First-principles data

With HSE, we obtain for AuNbRb$_{2}$S$_{4}$ (Fddd) a calculated minimum direct band gap of 2.57 eV, a calculated band gap including spin-orbit coupling of 2.34 eV and a calculated direct band gap with SOC of 2.55 eV.
Calculations on GeLi$_{2}$O$_{6}$W (R3) with HSE yield a calculated minimum direct band gap of 4.36 eV, a calculated band gap including spin-orbit coupling of 4.27 eV and a calculated direct band gap with SOC of 4.29 eV.
Calculations on Cu2InAlSeS3 (P1) with HSE yield a calculated minimum direct band gap of 1.88 eV and a calculated band gap including spin-orbit coupling of 1.87 eV.
With HSE, we obtain for Ba$_{2}$FeO$_{4}$ (P2$_{1}$/c) a calculated minimum direct band gap of 2.48 eV.
Calculations on anatase hafnium(IV) oxide (I4$_{1}$/amd) with r²SCAN yield a calculated minimum direct band gap of 5.27 eV and a calculated band gap including spin-orbit coupling of 5.02 eV. Experimentally, HfO2 (monoclinic, P21/c) has a band gap of 5.8 eV. Experimentally, HfO2 (phase not stated) has a smallest direct gap of 5.9 eV.
Calculations on C$_{10}$H$_{24}$Mn$_{2}$O$_{14}$ (P-1) with HSE yield a calculated minimum direct band gap of 5.20 eV.
With HSE, we obtain for Li3IrF7 (Cm) a calculated minimum direct band gap of 2.12 eV.
Calculations on C$_{16}$H$_{20}$O$_{3}$S (Cc) with HSE yield a calculated minimum direct band gap of 3.72 eV and a calculated band gap including spin-orbit coupling of 3.72 eV.
Calculations on Fe$_{2}$MgMn$_{2}$O$_{16}$P$_{4}$ (Pm) with HSE yield a calculated minimum direct band gap of 0.21 eV.
Calculations on F$_{7}$Na$_{2}$Re (C2/c) with HSE yield a calculated minimum direct band gap of 3.73 eV.
With HSE, we obtain for C$_{9}$H$_{23}$N$_{3}$Si (P-1) a calculated minimum direct band gap of 5.50 eV and a calculated band gap including spin-orbit coupling of 5.35 eV.
With HSE, we obtain for Sr5CaAs4 (Immm) a calculated minimum direct band gap of 0.14 eV, a calculated band gap including spin-orbit coupling of 0.13 eV and a calculated direct band gap with SOC of 0.13 eV.
With GW (G0W0 from r2SCAN), we obtain for tungstia (WO$_{3}$) (P2$_{1}$/c) a calculated minimum direct band gap of 3.29 eV, a renormalisation factor Z at the valence-band maximum of 0.73, a quasi-particle pole strength at the conduction band bottom of 0.79, a calculated band gap including spin-orbit coupling of 3.24 eV and a calculated direct band gap with SOC of 3.24 eV. Measurements on WO3 (monoclinic, P21/c) find a band gap of 2.8 eV.
Calculations on Ni$_{5}$O$_{8}$ (R-3m) with HSE yield a calculated minimum direct band gap of 2.26 eV.
Calculations on Br$_{6}$I$_{2}$K$_{3}$U (C2/m) with HSE yield a calculated minimum direct band gap of 1.55 eV.
Calculations on Br$_{9}$Cs$_{3}$Mn$_{2}$Pb (P-3m1) with r2SCAN+U+rVV10 yield a calculated minimum direct band gap of 3.45 eV and a calculated band gap including spin-orbit coupling of 2.69 eV.
Calculations on CsBaCrO4 (P21/m) with HSE yield a calculated minimum direct band gap of 2.36 eV.
With HSE, we obtain for KGdHgTe3 (Cmcm) a calculated minimum direct band gap of 1.64 eV and a calculated band gap including spin-orbit coupling of 1.43 eV.
With HSE, we obtain for Ba2Pa2O7 (Imma) a calculated minimum direct band gap of 5.02 eV, a calculated band gap including spin-orbit coupling of 4.49 eV and a calculated direct band gap with SOC of 4.63 eV.
With HSE, we obtain for Fr$_{3}$HO$_{8}$Se$_{2}$ (Cm) a calculated minimum direct band gap of 5.50 eV, a calculated band gap including spin-orbit coupling of 5.43 eV and a calculated direct band gap with SOC of 5.50 eV.
Calculations on ZrGeTe3Se (Cmc21) with HSE yield a calculated minimum direct band gap of 0.98 eV, a calculated band gap including spin-orbit coupling of 0.75 eV and a calculated direct band gap with SOC of 0.79 eV.
With HSE, we obtain for Cs$_{2}$H$_{4}$O$_{6}$Te (C2/c) a calculated minimum direct band gap of 4.79 eV, a calculated band gap including spin-orbit coupling of 4.79 eV and a calculated direct band gap with SOC of 4.79 eV.
Calculations on iron orthotantalate (FeTaO$_{4}$) (Cmm2) with HSE yield a calculated minimum direct band gap of 3.43 eV and a calculated band gap including spin-orbit coupling of 3.38 eV.
With r2SCAN+rVV10, we obtain for C$_{13}$H$_{12}$N$_{4}$O (P-1) a calculated minimum direct band gap of 2.77 eV.
With HSE, we obtain for MnO$_{6}$PbPu (P-31c) a calculated minimum direct band gap of 2.12 eV.
With HSE, we obtain for CrGaO$_{6}$Ta (P4$_{2}$nm) a calculated minimum direct band gap of 1.82 eV and a calculated band gap including spin-orbit coupling of 1.82 eV.
With r2SCAN+rVV10, we obtain for Ag$_{2}$I$_{6}$Tc (R-3) a calculated minimum direct band gap of 0.68 eV and a calculated band gap including spin-orbit coupling of 0.58 eV.
Calculations on F$_{6}$HfMn (R-3) with GW (G0W0 from r2SCAN) yield a calculated minimum direct band gap of 8.20 eV, a calculated band gap including spin-orbit coupling of 8.19 eV, a renormalisation factor Z at the valence-band maximum of 0.78 and a quasi-particle pole strength at the conduction band bottom of 0.86.
Calculations on C$_{22}$H$_{16}$O (P-1) with HSE yield a calculated minimum direct band gap of 2.72 eV and a calculated band gap including spin-orbit coupling of 2.72 eV.
Calculations on CaTi2O4-type magnesium chromite with HSE yield a calculated minimum direct band gap of 4.52 eV. As measured, MgCr2O4 (Fd-3m) has an optical gap of 1.95 eV (nanostructure, diffuse reflectance).
Calculations on C$_{9}$H$_{20}$Br$_{4}$ClN (I-4) with HSE yield a calculated minimum direct band gap of 4.37 eV and a calculated band gap including spin-orbit coupling of 3.98 eV.
Calculations on Ba2Ag2NpS5 (C2/m) with HSE yield a calculated minimum direct band gap of 2.06 eV.